DFT results

compound, space group, case, method, volume [Å³/atom], lab value
CdHg3Se2Te2, #160, -, DFT (LDA), 30.9, -
LuFrSe2, #194, -, r2SCAN+SOC, 31.9, -
GaZn2PN4, #82, "(001) biaxial strain, ε = +1%", optPBE-vdW, 11.1, -
B2 MnNi, #221, -0.8% uniaxial deformation along [110], DFT-HSE06, 12.9, unstrained MnNi (Pm-3m): volume = 13.23 Å³/atom (diffraction)